NaMnFeO4 (P-1) by r²SCAN+U => volume 12 Å³/atom
cubic LaMgCu2 (No. 225), NSP calculation by DFT-PBE => volume 21 Å³/atom
GaPO4 (C2221) by DFT-r2SCAN => volume 14 Å³/atom; vs observed: volume 13.89 Å³/atom (diffraction)
monoclinic ZnTe (No. 15) by DFT-PBE => volume 27 Å³/atom; vs observed: ZnTe (F-43m): volume 28.08 Å³/atom (diffraction)
orthorhombic BaSi2 by r²SCAN+rVV10 => volume 29 Å³/atom; vs observed: volume 29.03 Å³/atom (diffraction)
tetragonal LaTiSi (No. 139) by DFT-PBE => volume 23 Å³/atom
monoclinic (H3O)Cl3 (No. 8) by r²SCAN+D4 => volume 17 Å³/atom
LiCr5Se8 (C2/m) by DFT-r2SCAN => volume 20 Å³/atom
orthorhombic NaClO4 by DFT-r2SCAN => volume 13 Å³/atom; vs observed: volume 13.58 Å³/atom (diffraction)
trigonal MgBe2P2 (No. 164) by LAK => volume 14 Å³/atom
rhombohedral Ba2YBiO6 (No. 148) by DFT-PBE => volume 16 Å³/atom; vs observed: Ba2YBiO6 (Fm-3m): volume 15.73 Å³/atom (diffraction)
Ac12Ni2Sn3 (I4/mmm) by DFT-r2SCAN => volume 37 Å³/atom
Ag2TeS3 (Cmc21) by r²SCAN+rVV10 => volume 23 Å³/atom; vs observed: Ag2TeS3 (Cc): volume 22.90 Å³/atom (diffraction)
Sr7Fe2Se10 (C2/m) by DFT-r2SCAN => volume 29 Å³/atom
hexagonal Ca6MgPt3 (No. 186) by DFT-PBE => volume 27 Å³/atom
AlTaO4 (I41md) by DFT-HSE06 => volume 10 Å³/atom; vs observed: AlTaO4 (C2/m): volume 11.73 Å³/atom (diffraction)
rhombohedral ScB3O6 (No. 146) by DFT-r2SCAN => volume 8 Å³/atom
tetragonal YIr2Ga2 (No. 129) by DFT-PBE => volume 18 Å³/atom
hexagonal K2TlSb (No. 194) by DFT-r2SCAN => volume 39 Å³/atom
antifluorite K2Te by r²SCAN+rVV10 => volume 45 Å³/atom; vs observed: volume 45.15 Å³/atom (diffraction)
CsKMnSe4 (Cc) by DFT-r2SCAN => volume 34 Å³/atom
orthorhombic PrSbTe (No. 62) by DFT-PBE => volume 31 Å³/atom
CeScSbH (I4/mmm) by DFT-PBE => volume 21 Å³/atom
defect chalcopyrite CdIn2Te4 (No. 82) by rev-vdW-DF2 => volume 36 Å³/atom; vs observed: volume 34.10 Å³/atom (diffraction)